Calculated properties

Formula  Symmetry  Method  Atomic volume [A^3/atom]  experiment
YNi2Ga  R-3m  DFT (r2SCAN)  16.5  -
WCoGe  P6_3mc  hybrid DFT (HSE06)  13.4  -
delafossite AgAlO2  R-3m  rVV10  11.5  AgAlO2 (P63/mmc): volume 11.09 Å³/atom (diffraction)
ordered Ba0.5Sr0.5AgSb0.5As0.5  C2/m  PET-MAD-S 1.6+D3(BJ) (machine-learned potential)  27.5  -